1. Ag2 Br6 Mn1 Na1 (#146): r2SCAN+U+rVV10 heat of formation -0.89 eV/atom
2. RbKTe (F-43m): r2SCAN+rVV10 heat of formation -1.19 eV/atom
3. Ba1 Ga3 Pt1 (#107): r²SCAN heat of formation -0.71 eV/atom
4. As3 Si1 Te4 Y8 (#166): r2SCAN+rVV10 heat of formation -1.68 eV/atom
5. Sn3 Y1 (#63): r²SCAN heat of formation -0.48 eV/atom; vs experiment: Sn3 Y1 (Pm-3m): formation enthalpy = -209.2 kJ/mol (calorimetry)
6. F4 Rb1 Sc1 (#63): r²SCAN heat of formation -3.89 eV/atom
7. Heusler Ru2TiAl (Fm-3m): r²SCAN heat of formation -0.83 eV/atom
8. Tl2CaGeCl6 (R-3): r2SCAN+rVV10 heat of formation -1.59 eV/atom
9. ScPt9Sn2 (P4/mmm): r²SCAN heat of formation -0.64 eV/atom
10. As2 Cd1 Ce2 O2 V1 (#115): r²SCAN heat of formation -1.95 eV/atom
11. Ti5Si2As (I4/mcm): r²SCAN heat of formation -0.86 eV/atom
12. Mg5Pt3 (C2/m): r²SCAN heat of formation -0.75 eV/atom